Compound  Symmetry  Case  Functional  Remark  Result  experimental value
(100)-oriented double perovskite Sr₂CoReO₆ surface  -  8.4 Å thick  DFT-PBE  not the ground state  largest spin moment on one atom 2.228 μB  -
(100)-oriented TiPdSi₂ surface  Pmn2₁, no. 31  3.9 Å thick  r2SCAN+rVV10  -  work function 4.6 eV  -
perovskite KZnF₃  Pm-3m, no. 221  -  PBEsol0  -  calculated widest gap near the Fermi level 6.973 eV; calculated gap between filled and empty levels 6.973 eV  -
YNi₂B₂C  I4/mmm, no. 139  Au-for-Ni substitution, dopant: Au, 25%  DFT-PBEsol  -  density of states within about 0.4 eV of the Fermi level 0.465 states/eV per atom  -
HfZrO4  P21  (001) surface, 10.5 Å film  DFT-r2SCAN  -  ionization energy 3.9 eV  -
MgTa₂O₆  P4₂/mnm, no. 136  Ir-for-Ta substitution, 1/8 substitution  DFT-PBEsol  -  substitution energy 8.5 eV  -
CdZn5Se3Te3  P3m1  Cl substituting for Se (site 1 of 3), 1 in 9  DFT-PBEsol  -  lattice constant a 4.209 Å; lattice constant c 20.65 Å; mean distance from the doped site to its 4 nearest neighbours 2.642 Å; change in volume per atom 1.476 %  -
(110)-oriented LaBi₂ surface  Cmce, no. 64  6.9 Å thick  vdW-DF-cx  doubtful  density of states within about 0.2 eV of the Fermi level 0.380 states/eV per atom  -
ZrPtS₂Se₂  Pm, no. 6  2D slab, 1 ML  PBE+D3(BJ)  -  cleavage energy 0.5 J/m2  -
Ga₅Al₂Sb₇  Imm2, no. 44  -  optB88-vdW  -  calculated widest gap near the Fermi level 0.211 eV; calculated gap between filled and empty levels 0.211 eV  -
KSn2AsBr2  P-6m2  (11-20) surface, 4.2 Å film  DFT-r2SCAN  -  surface energy 0.2 J/m2  -
ordered Sn₀.₅Ge₀.₅Se₂  -  neutral vacant Sn site in a sheet, supercell size: 36 atoms, reference: pure elements  RPBE  doubtful: it includes the strain energy of another functional's geometry  defect formation energy 3.3 eV  -
ordered Mg₁.₅Zn₀.₅In  P-62m, no. 189  neutral vacant In site, supercell size: 36 atoms, reference: pure elements  DFT-r2SCAN  -  defect formation energy 0.6 eV  -
BiSbSeTe2  -  sheet  PBE+D3(BJ)  doubtful: it includes the strain energy of another functional's geometry  energy of formation -0.2 eV/atom  -
ordered Si₀.₅Ge₀.₅  Imm2, no. 44  -  DFT-PBEsol  -  lattice constant a 3.932 Å; lattice constant b 11.78 Å; lattice constant c 5.556 Å; density 3.900 g/cm³; mean distance to the nearest neighbour 2.378 Å; mean distance from Ge to its 4 nearest neighbours 2.425 Å  -
InS  P6₃/mmc, no. 194  -  CHGNet 0.3.0+D3(BJ) (machine-learned potential)  -  volume 26 Å³/atom  InS (Pnnm): volume = 23.29 Å³/atom (diffraction)
LiPt  P-6m2  (11-20) surface, 6.9 Å film  DFT (LDA)  -  work function 3.6 eV  -
NbWS2Se2  P3m1  Sb substituting for Nb, 1 in 4  vdW-DF-cx  doubtful: it includes the strain energy of another functional's geometry  substitution energy 4.4 eV  -
Si₈C₅Ge₃  P-4, no. 81  neutral vacant Si site (4-fold site), supercell size: 32 atoms, reference: pure elements  PET-OMat-S (machine-learned potential)  -  defect formation energy 2.2 eV  -
CdZn₂O₃  P3m1, no. 156  In-for-Zn substitution (site 1 of 2), 1/8 substitution  DFT-PBE  -  calculated gap between filled and empty levels 0.000 eV  -
Rh  -  (111)-cut slab, ~11 Å thick, outermost Rh replaced by Au  DFT-r2SCAN  -  density of states within about 0.2 eV of the Fermi level 1.063 states/eV per atom  -
WNb  Cmmm  (010) surface, 18.2 Å film  DFT (LDA)  -  density of states within about 0.2 eV of the Fermi level 0.753 states/eV per atom  -
HfC  P63/mmc  (0001) surface, 9.3 Å film  PET-MAD-S 1.6 (machine-learned potential)  -  surface energy 1.8 J/m2  HfC (phase not stated): mean surface energy = 1.825 J/m² (1773 K, multiphase equilibrium)
CdHgZr₂S₆  R32, no. 155  -  SCAN  doubtful: the cell and its end members may not have kept one structure  energy of mixing from HgZrS3 and CdZrS3 in the R-3c structure 0.210 meV/atom  -
PtPdGeSi  P21/m  (010) surface, 3.6 Å film  DFT-PBEsol  -  work function 4.8 eV  -
α-Ga2O3  R-3c  (0001) surface, 9.1 Å film  PBE+D3(BJ)  -  electron affinity 4.2 eV  Ga2O3 (β): electron affinity = 4 eV (bulk)
HfSn₂Te₅Se  -  2D slab  DFT-PBE  -  density of states within about 0.4 eV of the Fermi level 0.363 states/eV per atom  -
WMo₂C₃  P-6m2, no. 187  Nb-for-Mo substitution, 1/8 substitution  r2SCAN+rVV10  -  density of states within about 0.4 eV of the Fermi level 0.236 states/eV per atom  -
Mg2ZnS3  P-3m1  (11-20) surface, 7.3 Å film  DFT-PBEsol  -  ionization energy 5.3 eV  -
NbMoCN  P3m1, no. 156  Sb-for-Mo substitution, dopant: Sb, 25%  SCAN  -  density of states within about 0.4 eV of the Fermi level 0.415 states/eV per atom  -
WSSe  R3m, no. 160  -  GFN1-xTB (tight binding)  -  calculated widest gap near the Fermi level 1.515 eV; calculated gap between filled and empty levels 1.515 eV  WSSe (R3m): optical gap = 1.77 eV (film, 1 layer, 295 K, micro-photoluminescence peak)
(010)-oriented LaSbO₄ surface  Pbcn, no. 60  12.9 Å thick  DFT-PBE  doubtful: it includes the strain energy of another functional's geometry  surface energy 0.9 J/m2  -